DFT-LDA gives GeSi7 (space group R3) a volume of 17.9 Å³/atom. PBE+D3(BJ) predicts that gamma-Ag3SI has a volume of 22.6 Å³/atom. When it is measured, the volume is 23.06 Å³/atom (diffraction). DFT (PBEsol) gives SnAg (space group P6_3/mmc) a volume of 22.5 Å³/atom. MACE-MPA-0+D3(BJ) (machine-learned potential) predicts that Zn3CdO4 (space group R3m) (+1.5% equibiaxial strain in (0001)) has a volume of 13.4 Å³/atom. DFT (PBEsol) predicts that Sb2AlP3 (space group Cm) has a volume of 19.8 Å³/atom. WC gives NaAuAs (space group P63/mmc) a volume of 22.4 Å³/atom. DFT-LDA predicts that GeBi4Te7 (space group P-3m1) has a volume of 31.9 Å³/atom. DFT (PBEsol) gives SnSiO4 (space group P2_1) (+1% equibiaxial strain in (010)) a volume of 15.0 Å³/atom. DFT-LDA predicts that Ta2ScAlO8 (space group P2) (pressurized to 4 GPa) has a volume of 10.3 Å³/atom. SevenNet-l3i5 (machine-learned potential) gives Ni3CoGeSi3 (space group Pm) a volume of 12.4 Å³/atom. DFT (PBEsol) predicts that SrO2 (space group Fm-3m) (pressurized to 4 GPa) has a volume of 15.4 Å³/atom. As measured, SrO2 (I4/mmm) at ambient pressure has a volume of 13.76 Å³/atom (diffraction). MACE-MPA-0 (machine-learned potential) gives Al3Ta3C5 (space group P6_3/mmc) a volume of 11.3 Å³/atom.